DFT results

At the optPBE-vdW level, Nb₃Si₅C₈ in P3m1, #156 (pressurized to 9 GPa) shows an atomic volume of 11.6 A^3/atom.
At the GGA-PBEsol level, NiFe₃O₆ in Cmmm, #65 (under uniaxial strain of -1.5% in the [001] direction) (remark: doubtful) shows an atomic volume of 9.3 A^3/atom.
According to PET-MAD-S 1.6 (machine-learned potential), triclinic silver dimolybdate (-2% (100) biaxial strain) has an atomic volume of 13.3 A^3/atom. Experimentally, unstrained Ag2Mo2O7 (P-1) has a volume of 13.36 Å³/atom (diffraction).
At the PET-OMAD-S (machine-learned potential) level, Y₃C₂ in R3̄m, #166 (pressurized to 1.5 GPa) shows an atomic volume of 20.2 A^3/atom.
At the GGA-PBEsol level, Ti₂Si₂MoC₅ in P3m1, #156 (P3m1-ordered, unlike-pair fraction 0%) shows an atomic volume of 11.8 A^3/atom.
At the r²SCAN level, TiNbPt₁₀ in C2/m, #12 shows an atomic volume of 15.4 A^3/atom.
According to SevenNet-l3i5 (machine-learned potential), LaFe2AlO6 in P4/mmm has an atomic volume of 11.8 A^3/atom.
At the MACE-MPA-0 (machine-learned potential) level, La₂CuP₂O in C2/m, #12 (-1% (001) biaxial strain) shows an atomic volume of 19.8 A^3/atom.
At the HSE level, Ti₄Mo₃ in Cm, #8 (pressurized to 5 GPa) shows an atomic volume of 15.6 A^3/atom.
At the r²SCAN level, silica (SiO₂) in P2₁/c, #14 (-2% (001) biaxial strain) (remark: doubtful) shows an atomic volume of 15.4 A^3/atom. Measurements on unstrained SiO2 (P3221) find a volume of 12.54 Å³/atom (diffraction).
At the r²SCAN level, PdNi₃B₂ in Fmm2, #42 (under uniaxial strain of +1% in the [100] direction) shows an atomic volume of 9.4 A^3/atom.
According to LDA, urea phase I (CH₄N₂O) (pressurized to 1 GPa) has an atomic volume of 7.7 A^3/atom. In experiments on CH4N2O (P-421m) at ambient pressure, the volume is 9.09 Å³/atom (60 K, diffraction).
According to GGA-PBEsol, PtCu₆Pb in P6̄m2, #187 has an atomic volume of 13.4 A^3/atom.
At the r²SCAN level, chromium(II) sulfide (CrS) in P6₃/mmc, #194 (+2.4% (0001) biaxial strain) shows an atomic volume of 15.9 A^3/atom. As measured, unstrained CrS (P63/mmc) has a volume of 14.81 Å³/atom (diffraction).
At the WC level, Zr₆CuSn in Pm3̄, #200 shows an atomic volume of 20.4 A^3/atom.
According to WC, alpha-MoB2 in P6/mmm (-1.5% biaxial strain in the (11-20) plane) has an atomic volume of 8.5 A^3/atom. Experiment gives unstrained MoB2 (P6/mmm) a volume of 8.27 Å³/atom (diffraction).
According to GGA-PBEsol, RbMnBi in P4/nmm, #129 (remark: not the ground state) has an atomic volume of 32.7 A^3/atom.
At the rVV10 level, V₅Ru₃ in P4/mmm, #123 shows an atomic volume of 13.7 A^3/atom.
According to PET-OMAD-S (machine-learned potential), Pb4SnS3Se2 in I4/mmm (at 4 GPa) has an atomic volume of 24.7 A^3/atom.
According to mBEEF, CaAuAs in P6̄2m, #189 has an atomic volume of 21.0 A^3/atom.
At the r²SCAN level, Nb₅CN₄ in R3̄m, #166 (pressurized to 10 GPa) shows an atomic volume of 10.5 A^3/atom.
At the r²SCAN level, CoNiAgSb₄ in C2/m, #12 (+0.5% (010) biaxial strain) shows an atomic volume of 20.7 A^3/atom.
At the BEEF-vdW level, ZnSc₂O in R3̄m, #166 shows an atomic volume of 15.7 A^3/atom.
According to HSE, AgCdInSe3 in P1 (Cm order with 71% unlike pairs) has an atomic volume of 28.6 A^3/atom.